Pb2SbF [#123] was studied in RPBE, where its density of states within about 0.2 eV of the Fermi level equals 0.284 states/eV per atom, its mean Fermi velocity equals 5.037 10⁵ m/s, its shear modulus (Hill average) equals 19.39 GPa, its Young's modulus (Hill average) equals 50.20 GPa, its elastic constant C11 equals 81.11 GPa and its elastic constant C12 equals 38.85 GPa.
Within HSE06@PBE, 2H-SiC [#186] (-2% uniaxial strain along [1-100]) is found to have a calculated smallest direct gap of 5.045 eV. When unstrained SiC (3C, F-43m) is measured, the smallest direct gap is 6.0 eV (298 K).
Within DFT-PBEsol, C11b CuHf2 (+0.8% biaxial strain in the (001) plane) is found to have a density of states within about 0.2 eV of the Fermi level of 0.545 states/eV per atom, a mean Fermi velocity of 3.923 10⁵ m/s, an energy relative to the unstrained cell of 1.249 meV/atom and a mean in-plane stress, positive in tension of 1.343 GPa.
Ga4Mo3Ti3 [#38] was studied in DFT-PBEsol, where its density of states within about 0.2 eV of the Fermi level equals 0.426 states/eV per atom.
Within DFT-r2SCAN, B2 ZnAu [#221] (-3.6% biaxial strain in the (001) plane) (remark: doubtful) is found to have an energy relative to the unstrained cell of 6.489 meV/atom.
Within PET-OMat-S+D3(BJ) (machine-learned potential), Ga2In2AsPSb2 [#6] is found to have an elastic Debye temperature of 237.7 K.
Within DFT-PBEsol, Ni4PdCoFe2 [#47] (-2.25% uniaxial strain along [010], other dimensions held) is found to have a mean distance to the nearest neighbour of 2.461 Å, a shortest distance from Ni to its first shell of neighbours of 2.449 Å and a longest distance from Ni to its first shell of neighbours of 2.533 Å.
Li2Ca2SbAs [Pmm2] was studied in revTPSS, where its density of states within about 0.2 eV of the Fermi level equals 0.221 states/eV per atom.
Within DFT (LDA), PbTaSe2 [#187] (-3% uniaxial strain along [11-20], other dimensions held) (remark: doubtful) is found to have an energy relative to the unstrained cell of 9.853 meV/atom.
InP [R-3m] was studied in PBE+D3, where its volume equals 26.3 Å³ per atom. As measured, InP (F-43m) has a volume of 25.27 Å³/atom (diffraction).
Pt2PdFe [#139] was studied in DFT-r2SCAN, where its density of states within about 0.2 eV of the Fermi level equals 0.682 states/eV per atom, its mean Fermi velocity equals 3.900 10⁵ m/s, its spin polarisation near the Fermi level equals -16.62 % and its largest spin moment on one atom equals 3.414 μB.
L10 ZnPt [#123] (+0.5% biaxial strain in the (001) plane) was studied in SevenNet-l3i5 (machine-learned potential), where its volume equals 14.7 Å³ per atom. Experiment gives unstrained ZnPt (P4/mmm) a volume of 14.40 Å³/atom (diffraction).
Sn2PbBaO6 [#123] was studied in MACE-MPA-0 (machine-learned potential), where its elastic constant C44 equals 77.48 GPa, its Poisson's ratio (Hill average) equals 0.258, its longitudinal speed of sound in a polycrystal equals 5.555 km/s, its transverse speed of sound in a polycrystal equals 3.171 km/s and its elastic Debye temperature equals 432.0 K.
Within DFT-r2SCAN, AgMo [#65] (+2% biaxial strain in the (100) plane, other dimensions held) is found to have a calculated band gap of 0.00 eV.
NiCoGeSi [#25] was studied in DFT-r2SCAN, where its calculated band gap equals 0.00 eV.
An atomically thin sheet of BiSbSeTe2 was studied in WC (remark: doubtful), where its ionization energy equals 5.30 eV.
Within PET-OMat-S (machine-learned potential), WSiC2 [#186] (-3% biaxial strain in the (11-20) plane, other dimensions held) is found to have an energy relative to the unstrained cell of 36.61 meV/atom and a mean in-plane stress, positive in tension of -17.86 GPa.
Within r²SCAN+D3(BJ), alpha-Bi2SeO5 [#39] (-1.5% biaxial strain in the (100) plane) is found to have a calculated band gap of 3.27 eV.
NaIO2F2 [#63] (+1.2% biaxial strain in the (010) plane) was studied in HSE06@PBE, where its calculated smallest direct gap equals 5.953 eV.
CdMg2O3 [#71] was studied in BLYP, where its formation energy equals -2.40 eV per atom.
Within DFT-r2SCAN, SnSi3O8 [Pmm2] is found to have a hole mass (harmonic mean over directions) of 1.433 m_e.
Within DFT (LDA), SnGe2O6 [C2] (+2% biaxial strain in the (010) plane) (remark: doubtful: it relaxed to a cell whose proportions differ from the given one's by over 8%) is found to have a hole mass (harmonic mean over directions) of 3.572 m_e, an energy relative to the unstrained cell of 2.643 meV/atom and a mean in-plane stress, positive in tension of 1.578 GPa.
Within revPBE, cubic BaF2 (remark: doubtful) is found to have a hole mass (harmonic mean over directions) of 4.369 m_e.
Within DFT-PBE, ZrSeTe [P-6m2] is found to have a density of states within about 0.2 eV of the Fermi level of 0.396 states/eV per atom.
Within DFT-r2SCAN, Pd3Gd [#221] (+0.8% biaxial strain in the (110) plane) (remark: doubtful) is found to have a density of states within about 0.2 eV of the Fermi level of 0.335 states/eV per atom and a spin polarisation near the Fermi level of -1.64 %.
Within PET-OMat-S+D3(BJ) (machine-learned potential), LaBiFe2O6 [R3] is found to have a lowest optical phonon at the zone centre (negative if imaginary) of 91.32 cm⁻¹.
NiPtCoMn [#47] was studied in DFT-PBEsol, where its density of states within about 0.2 eV of the Fermi level equals 1.116 states/eV per atom, its spin polarisation near the Fermi level equals 32.76 % and its largest spin moment on one atom equals 2.783 μB.
Within LAK, mitrofanovite Pt3Te4 [R-3m] (+0.8% biaxial strain in the (0001) plane) is found to have a density of states within about 0.2 eV of the Fermi level of 0.306 states/eV per atom.
Pb2Ni3S2 [#166] (+2% biaxial strain in the (0001) plane, other dimensions held) was studied in AM05+U, where its calculated band gap equals 0.00 eV.
Al4GaAs5 [#44] (+1% uniaxial strain along [001]) was studied in HSE06@PBE, where its calculated smallest direct gap equals 2.129 eV.
MnPt6Si [P4/mmm] was studied in DFT-PBEsol (remark: not the ground state), where its volume equals 14.5 Å³ per atom.
Within HSE06@PBE, HfZrSr2O6 [#38] (at 2 GPa) is found to have a calculated band gap of 5.40 eV.